compound; space group; system; theory; remark; result; expt.
Ta5Pt; C2/m; -; HSE06; -; minimum optical phonon frequency ω_min at the Γ point (imaginary modes negative) 100.9 cm-1; -
WMo2; Fmmm; -; LDA; -; average volume per atom 15.2 Å3/atom; -
Pd3Mg; I4/mmm; -; HSE06; without LO-TO splitting; highest phonon wavenumber at q = 0 (without LO–TO splitting) 247 cm-1; -
hexagonal molybdenum(IV) telluride; -; uniaxially strained by +2.25% along [1-100]; rev-vdW-DF2; -; average volume per atom 26.0 Å3/atom; unstrained MoTe2 (P63/mmc): volume 24.96 Å³/atom (diffraction)
PtPd2; P-3m1; -; EAM (force field); -; average volume per atom 14.7 Å3/atom; -
calcium ferrate(VI) (CaFeO4); I-4; with the lattice vectors of CaRuO4; AM05; -; net magnetization 0.00 μB per atom; -
SrAg2S2; P-3m1; -; PBEsol; doubtful; "direction-averaged optical dielectric constant 7.871; directionally averaged long-wavelength refractive index 2.805"; -
ScSnSbTe4; R3m; uniaxially strained by -1% along [0001]; rVV10; -; minimum optical phonon frequency ω_min at the Γ point (imaginary modes negative) 32.24 cm-1; -
Zr2TiRh; P4/mmm; -; r2SCAN+rVV10; -; average volume per atom 18.6 Å3/atom; -
HfTaNbIr; F-43m; -; r2SCAN+SOC; -; "density of states within about 0.2 eV of the Fermi energy 0.806 states/eV per atom; mean Fermi velocity ⟨vF⟩ 3.403 10⁵ m/s"; -
MoAl; Fd-3m; -; r2SCAN+SOC; -; density of states within about 0.2 eV of the Fermi energy 0.242 states/eV per atom; -
TlAlPAs; R3m; -; r2SCAN; -; minimum optical phonon frequency ω_min at the Γ point (imaginary modes negative) 32.12 cm-1; -
Sc4GaAlN6; Amm2; -; TM; -; average volume per atom 10.7 Å3/atom; -
KAg2InCl6; R-3; -; PBEsol; -; calculated E_gap 2.27 eV; -
Sc2InAl3N6; P-3m1; -; HSE06; -; minimum optical phonon frequency ω_min at the Γ point (imaginary modes negative) 97.18 cm-1; -
FeIn2Si; P6_3/mmc; -; HSE06; doubtful: it relaxed to a cell whose proportions differ from the given one's by over 8%; net magnetization 0.70 μB per atom; -
Na2LiIrBr6; P-3m1; -; rev-vdW-DF2; -; average volume per atom 28.7 Å3/atom; -
Rb3KPo2; P-4m2; -; PBEsol+SOC; -; electron effective mass 0.22 m0; -
HgIn2Te3Se; Cm; -; mBEEF; -; electron effective mass 0.11 m0; -
NbAu2Ag; P4/mmm; -; HSE06; -; "density of states within about 0.2 eV of the Fermi energy 0.527 states/eV per atom; mean Fermi velocity ⟨vF⟩ 6.145 10⁵ m/s"; -
GeSiC; P3m1; uniaxially strained by -1% along [0001]; r2SCAN; -; average lateral strain 0.306 %; -
LaAu; Cmcm; -; r2SCAN; -; average volume per atom 27.7 Å3/atom; -
YAlN2; P3m1; uniaxially strained by -3% along [1-100]; r2SCAN; -; calculated E_gap 2.21 eV; -
MgInAlSe4; I-4; (110) biaxial strain, ε = +1.5%; PBEsol; -; average volume per atom 27.2 Å3/atom; -
MgPt6Zn; Fm-3m; -; LDA; -; "Hill-averaged shear modulus GH 93.58 GPa; polycrystalline Young's modulus (Hill) 249.2 GPa; C11 327.4 GPa; C12 206.0 GPa; C44 125.2 GPa; Poisson's ratio (Voigt–Reuss–Hill average) 0.332"; -
BaGe2Te3; P-3m1; -; PET-OMAD-S (machine-learned potential); -; minimum optical phonon frequency ω_min at the Γ point (imaginary modes negative) -32.78 cm-1; -
MgGdCu2; Fm-3m; -; HISS; -; net magnetization 1.99 μB per atom; -
PbAg2S2; P-3m1; -; r2SCAN; -; reciprocal of the direction-averaged inverse hole effective mass 0.897 m0; -
digallium pentatelluride (Ga2Te5); Cmc2_1; -; rVV10; -; bulk elastic modulus 22 GPa; -
ScPdCu; I4mm; -; PBEsol; without LO-TO splitting; highest phonon wavenumber at q = 0 (without LO–TO splitting) 245 cm-1; -
Re3SnGe2; P6/mmm; with the lattice vectors of Mn3SnGe2; HSE06; -; calculated E_gap 0.00 eV; -
Cd3HgZnSTe4; Cm; -; Stillinger-Weber (force field); -; average volume per atom 30.7 Å3/atom; -